DFT results

crystal; symmetry; system; experiment; functional; remark; result
Fr2AsIBr4; I4mm, #107; -; -; HSE06; -; atomic volume 44.7 Å³/atom
Sr5CaAg4Zn2; C2/m; at 2 GPa; -; PBEsol; -; atomic volume 26.0 Å³/atom
CrSnO2; P6_3/mmc, #194; +1.5% biaxial strain in the (11-20) plane; -; optB88-vdW+U; -; "density of states N(E) averaged over approximately E_F ± 0.2 eV 0.102 states/eV per atom; spin polarisation near the Fermi level 0.98 %; largest on-site spin moment 3.030 μB"
Ti4N; Cmmm, #65; -; -; r2SCAN; -; atomic volume 14.6 Å³/atom
LiPt2Au9; P-3m1, #164; -; -; PBEsol; -; bulk modulus K 171 GPa
TaAu2; P63/mmc; -; -; r2SCAN; -; "crystal density 18.13 g cm⁻³; average nearest-neighbor distance 2.727 Å; cell length a 4.649 Å; unit-cell parameter c 5.626 Å; average distance from the Au site to its first coordination shell 2.954 Å"
Co3Pt6Cu2Ni; C2/m, #12; -; -; HSE12; -; magnetic moment per atom 0.79 Bohr magnetons per atom
HfSnS4; Cmmm, #65; -; -; LDA; -; density of states N(E) averaged over approximately E_F ± 0.2 eV 0.096 states/eV per atom
Au2Al2Se3Te; C2, #5; -; -; r2SCAN; -; m_e* 0.18 mₑ
SiSn; P-6m2, #187; -; -; r2SCAN-L; -; atomic volume 27.1 Å³/atom
RhSn; P6_3/mmc, #194; -; RhSn (P213): volume 16.90 Å³/atom (diffraction); HISS; -; atomic volume 18.6 Å³/atom
trichromium silicide; Pm-3n, #223; -2.4% biaxial strain in the (110) plane; -; HSE06; -; "density of states N(E) averaged over approximately E_F ± 0.2 eV 0.485 states/eV per atom; total energy per atom referenced to zero strain 23.68 meV/atom; direction-averaged in-plane stress σ_ip (positive for tension) -14.94 GPa"
BeO; P42/mnm; -2% uniaxial strain along [110]; unstrained BeO (P42/mnm): volume 6.97 Å³/atom (diffraction); HSE06; -; atomic volume 7.0 Å³/atom
caesium nitrate; Pmmn, #59; +2% biaxial strain in the (100) plane, other dimensions held; unstrained CsNO3 (hexagonal, P31): refractive index 1.55; PBEsol; -; "lowest optical phonon frequency at Γ (imaginary shown as negative) 33.21 1/cm; mean electronic dielectric constant ε_∞ 2.464; polarization-averaged long-wavelength refractive index 1.570"
KRbRuO2Cl4; I-4m2, #119; -; -; r2SCAN; -; atomic volume 24.9 Å³/atom
KRhS2; P-3m1, #164; -; -; r2SCAN; -; direction-averaged hole mass m_h (harmonic mean) 1.331 mₑ
SrTaPt; P4/nmm, #129; -; -; r2SCAN; -; "density of states N(E) averaged over approximately E_F ± 0.2 eV 0.780 states/eV per atom; orientationally averaged unscreened plasma frequency 3.254 eV; unscreened plasma energy in the basal plane 3.844 eV; ω_p ∥ c 1.487 eV; orientation-averaged ρλ product 16.80 10⁻¹⁶ Ω m²; ρ_0λ within the basal plane 12.24 10⁻¹⁶ Ω m²"
LaBr2Cl; Cmcm, #63; -; -; PBEsol; -; m_e* 2.92 mₑ
Na2SrS2; P-3m1, #164; -; -; PBEsol; -; heat of formation -1.51 eV atom⁻¹
Cu3AsSe4; I-42m; -0.8% uniaxial strain along [001]; -; PBEsol; -; atomic volume 20.9 Å³/atom
Au5Zn; P2/m, #10; -; -; BEEF-vdW; -; density of states N(E) averaged over approximately E_F ± 0.4 eV 0.290 states/eV per atom
CaAuC2; Amm2, #38; -; -; PBEsol; -; heat of formation 0.21 eV atom⁻¹
W3Mo2Ru; P4/mmm, #123; -; -; PET-OMAD-S (machine-learned potential); -; atomic volume 15.2 Å³/atom
BaCdPH; P6_3mc, #186; -; -; PBEsol; -; heat of formation -0.66 eV atom⁻¹
AlNbO4; Pnc2; +2.4% uniaxial strain along [100]; -; TM; -; "total energy per atom referenced to zero strain 5.372 meV/atom; uniaxial stress (tension positive) 7.394 GPa"
MnAu2Ga; Fm-3m, #225; -; -; WC; -; magnetic moment per atom 1.00 Bohr magnetons per atom
ZnCd3STe3; R3m, #160; -; -; PBEsol; -; bulk modulus K 46 GPa
PbZn4Se5; Imm2; -; -; r2SCAN; -; "crystal density 5.658 g cm⁻³; average nearest-neighbor distance 2.499 Å; cell length a 4.062 Å; cell length b 21.58 Å; unit-cell parameter c 5.782 Å; mean Zn-site bond distance (CN = 4) 2.470 Å"
Ge2SSe2Te; P3m1; -; -; r2SCAN+rVV10; -; lowest optical phonon frequency at Γ (imaginary shown as negative) 21.51 1/cm
SnSiGe2; Pm, #6; +2% uniaxial strain along [010], other dimensions held; -; r2SCAN; -; "average nearest-neighbor distance 2.467 Å; shortest Si nearest-neighbour distance 2.400 Å; longest Si–X distance (X = first-shell neighbor) 2.574 Å"
Cd5MgSSe5; R3; -; -; PBEsol; without LO-TO splitting; ω_max(Γ) 281 1/cm
Zr3S2Se2Te2; P3m1; -; -; BEEF-vdW; -; heat of formation -1.27 eV atom⁻¹